When PuSb (Fm-3m) is measured, the volume is 30.39 Å³/atom (diffraction). At the GGA-PBEsol level, PuSb (Fm-3m) shows a volume of 29 Å³ per atom. According to HSE, a W-on-Mn substitution (W(Mn)) (next to 7 Al and 5 Mn) in rhombohedral Mn5Al8 (1 in 10) (remark: doubtful: it includes the strain energy of another functional's geometry) has a substitution energy of -0.4 eV. At the r²SCAN level, a neutral P-on-In antisite defect (P(In)) (site 1 of 3) in orthorhombic In7AlP8 (Fmm2, No. 42) (32-atom cell) shows a net spin moment of the cell of 0.000 μB and a largest spin moment on one atom of 0.000 μB. According to r²SCAN, P substituting for S (site 1 of 3) in Cd2Zn4S3Se3 (P3m1) (1 in 12) (remark: doubtful: the moment doesn't fit the electron count, so bands are partly filled on this k-mesh) has a net spin moment of the cell of 0.554 μB and a largest spin moment on one atom of 0.046 μB.